LDA gives the (112̄0) surface plane of rhombohedral K₄BePAs (space group No. 160) (8.5 Å thin film) a computed band gap of 0.19 eV.
Tersoff (force field) predicts that the (112̄0) surface plane of rhombohedral CSi₃ (space group No. 160) (6.6 Å thin film) has a surface energy of 1.24 J/m2.
GGA-PBE gives Hf incorporated on the Ta sublattice in orthorhombic K₂TaNbO₆ (space group No. 25) (1 of 4 replaced) a lattice constant a of 4.037 Å, a lattice constant b of 8.069 Å, a lattice constant c of 4.105 Å, a mean distance from the doped site to its 6 nearest neighbours of 2.092 Å and a change in volume per atom of 1.129 %.
GGA-PBE predicts that orthorhombic TlSrI₃ (space group No. 63) (remark: doubtful: it includes the strain energy of another functional's geometry) has an energy of formation of -1.42 eV/atom.
GGA-PBEsol gives the (0001) surface plane of hexagonal MoRu₃ (space group No. 194) (4.3 Å thin film) a work function of 4.96 eV.
r²SCAN gives ε-indium monoselenide (remark: doubtful: it includes the strain energy of another functional's geometry) an energy of formation of -0.67 eV/atom. In the lab, InSe (R3m) shows a formation enthalpy of -118 kJ/mol (at 298 K).
GGA-PBEsol gives the (110) surface plane of rock-salt scandium nitride (space group No. 225) (16.0 Å thin film) (remark: doubtful) a work function of 3.33 eV.
GGA-PBE gives the (112̄0) surface plane of trigonal TaWCO (space group No. 156) (4.5 Å thin film) a surface energy of 0.74 J/m2.
PBE+U+D3(BJ) gives the (110) surface plane of tetragonal Na₃Cu₂F₅ (space group No. 139) (4.8 Å thin film) an ionization energy of 4.49 eV.
HSEsol predicts that the (001) surface plane of monoclinic ZrTiO₄ (zirconium titanate) (space group No. 13) (10.3 Å thin film) has a computed band gap of 3.85 eV. Experimentally, bulk ZrTiO4 (alloy, Pbcn) has a band gap of 3.65 eV (diffuse reflectance at room temperature).
MACE-MPA-0 (machine-learned potential) predicts that triclinic TaNb₃O₁₀ (space group No. 1) has a volume of 12.7 Å³/atom.
GGA-PBEsol predicts that a neutral H interstitial defect in orthorhombic HfSnGe₂O₈ (space group No. 35) (24-site supercell, all Δμ = 0 relative to the elemental phases) has a defect formation energy of 1.00 eV.
r²SCAN gives a sheet of trigonal Sc₂Ge₂S₅ (space group No. 164) (1-layer-thick film) an electron affinity of 4.97 eV.
GGA-PBE predicts that the (101̄0) surface plane of hexagonal PdCo₂ (space group No. 194) (3.6 Å thin film) has a surface energy of 1.82 J/m2.
PBE+D3(BJ) predicts that a sheet of SnMoS4 (space group Cm) (2 layers) has a mean distance to the nearest neighbour of 2.443 Å, a height between the outermost atoms of 8.882 Å and a mean spacing of the layers of 5.720 Å.
MACE-MPA-0 (machine-learned potential) predicts that a neutral Zn-on-Mg antisite (site 1 of 2) in trigonal MgZn₂O₃ (space group No. 156) (36-site supercell, all Δμ = 0 relative to the elemental phases) has a defect formation energy of 2.35 eV.
GGA-PBE gives the (110) surface plane of tetragonal HfTiN₂ (space group No. 123) (8.8 Å thin film) a density of states within about 0.2 eV of the Fermi level of 0.506 states/eV per atom.
GGA-PBEsol predicts that the (112̄0) surface plane of rhombohedral Hg₂AsI (space group No. 160) (4.5 Å thin film) has an ionization energy of 5.64 eV.
PBE+D3(BJ) predicts that Al substituting for Si (site 1 of 4) in GeSi2N4 (space group Pm) (1 in 12) (remark: doubtful: it includes the strain energy of another functional's geometry) has a substitution energy of 1.13 eV.
rSCAN gives orthorhombic CoSi (cobalt monosilicide) (space group No. 62) a density of states within about 0.4 eV of the Fermi level of 0.481 states/eV per atom.
HSE gives the (100) surface of IrCoSi2 (space group P21) (9.1 Å film) a computed band gap of 0.00 eV.
GGA-PBEsol gives a neutral N monovacancy (next to 3 In and 3 Y) in trigonal YIn₂N₃ (space group No. 164) (24-site supercell, all Δμ = 0 relative to the elemental phases) a defect formation energy of 2.83 eV.
GGA-PBE gives a neutral Si monovacancy in trigonal TaSiC₂ (space group No. 156) (36-site supercell, all Δμ = 0 relative to the elemental phases) a defect formation energy of 3.09 eV.
SCAN gives a sheet of Sn₃S₂Se₄ (remark: doubtful: it includes the strain energy of another functional's geometry) an energy of formation of -0.36 eV/atom.
GGA-PBEsol gives the (101̄0) surface plane of cinnabar-type cadmium telluride (9.1 Å thin film) a mean distance to the nearest neighbour of 2.759 Å, a distance between the film's outermost nuclei of 8.542 Å and a shortest distance between two atoms of 2.704 Å.
GGA-PBE predicts that Bi substituting for In in La3InN (space group P4/mmm) (under -1.2% of biaxial strain in the (001) plane, 25% Bi) has a density of states within about 0.4 eV of the Fermi level of 0.544 states/eV per atom.
GGA-PBE predicts that Cu incorporated on the Hg sublattice in monoclinic CdHg₂Te₃ (space group No. 5) (1 of 8 replaced) has a substitution energy of 0.78 eV.
PET-OMAD-S+D3(BJ) (machine-learned potential) predicts that monoclinic Sn₃S₄Se₂ (space group No. 8) has a volume of 21.9 Å³/atom.
GGA-PBEsol predicts that Pb2Si3Ge5 (space group C2) has a volume of 24.7 Å³/atom.
GGA-PBEsol gives a neutral In-on-Al antisite in trigonal Cu₂InAlO₄ (space group No. 164) (32-atom simulation cell) a mean outward shift of the defect site's first shell of neighbours of 0.154 Å and a largest shift of a host atom of 0.159 Å.
GGA-PBEsol gives the (112̄0) surface plane of wurtzite cadmium oxide (space group No. 186) (3.6 Å thin film) an ionization energy of 5.71 eV.
GGA-PBE predicts that the (100) surface plane of orthorhombic Co₂NiSi₆ (space group No. 71) (7.6 Å thin film) has a density of states within about 0.2 eV of the Fermi level of 0.544 states/eV per atom.